DFT results

| crystal | space group | measured | method | remark | result |
|---|---|---|---|---|---|
| SrSeO4 | P21/c | formation enthalpy = -1152.7 kJ/mol (single crystal, 298.15 K, derived via ionic enthalpies, possible systematic error, solution calorimetry and solubility) | revPBE | - | heat of formation -1.54 eV atom⁻¹ |
| Bi2MnTe4 (manganese bismuth telluride) | R-3m | - | AM05 | without LO-TO splitting | ω_max(Γ) 149 cm^-1 |
| full-Heusler Ni2VSn | - | volume = 13.74 Å³/atom (diffraction) | OFR2 | - | atomic volume 13.4 Å³ per atom |
| full-Heusler Rh2MnSn | - | - | rev-vdW-DF2 | - | heat of formation -0.40 eV atom⁻¹ |
| orthorhombic diantimony triselenide | - | - | RPBE | it relaxed far from the starting structure | ω_max(Γ) with LO-TO splitting 229 cm^-1 |
| Th3N4 (trithorium tetranitride) | R-3m | - | PBE0 | - | calculated E_g (direct) 3.55 eV |
| CaSi2B2O8 | Pnma | - | revPBE+D3 | - | ε_∞ 2.83 |
| neodymium orthoferrite (NdFeO3) | - | ordered moment = 4.6 μB (orthorhombic perovskite, for Fe, neutron diffraction) | BEEF-vdW | 4f moments left out | Fe spin moment 3.64 μB |
| Ba2GdNbO6 (barium gadolinium niobate) | I4/m | volume = 15.33 Å³/atom (diffraction) | HSEsol | - | atomic volume 14.9 Å³ per atom |
| rock-salt lanthanum monosulphide | - | - | HSEsol | - | elastic constant C33 225 GPa; elastic constant C44 23.6 GPa; elastic constant C66 23.6 GPa |
| LiMnPO4 | Pnma | - | HSEsol | in its own antiferromagnetic order | net magnetization 0.00 Bohr magnetons per atom |
| rutile zinc(II) fluoride | P42/mnm | band gap = 7.0 eV | LDA | - | calculated E_g (direct) 3.46 eV |
| YGa | Cmcm | formation enthalpy = -140 kJ/mol (powder, high-temperature direct synthesis calorimetry) | rev-vdW-DF2 | - | heat of formation -0.69 eV atom⁻¹ |
| MgNi3C | Pm-3m | - | HSE06+D3 | - | net magnetization 0.17 Bohr magnetons per atom |
| Cs2HgSn3S8 | P212121 | a = 7.667, b = 12.341, c = 17.901 Å (293 K, diffraction, on the paper's own axes) | HSE06+D3 | - | length of lattice vector a 7.609 Å; cell length b 11.999 Å; c 17.773 Å |
| zinc-blende aluminium nitride | - | AlN (F-43m): smallest direct gap = 5.93 eV (film, spectroscopic ellipsometry) | AM05 | - | calculated E_g (direct) 4.12 eV |